Calculated properties

tetragonal Pd₆LaSb (P4/mmm, tetragonal) by MACE-MPA-0 (machine-learned potential) -> cell volume per atom 18 A^3/atom
tetragonal ordered Zr₀.₅Ti₀.₅O₂ (I4̄m2, tetragonal) by DFT (r2SCAN) -> theoretical electronic band gap 2.6 eV; vs experiment: Zr0.5Ti0.5O2 (alloy, Pbcn): band gap 3.65 eV (diffuse reflectance at room temperature)
tetragonal IrSr₂H₅ (I4mm, tetragonal) by DFT (LDA) -> harmonic average of the effective mass of holes over crystal directions 1.100 m0, GH 31.22 GPa, VRH Young's modulus 78.09 GPa, c11 85.08 GPa, c12 40.33 GPa
tetragonal CdHg₂Te₃ (I4/mmm, tetragonal) by HSEsol -> cell volume per atom 27 A^3/atom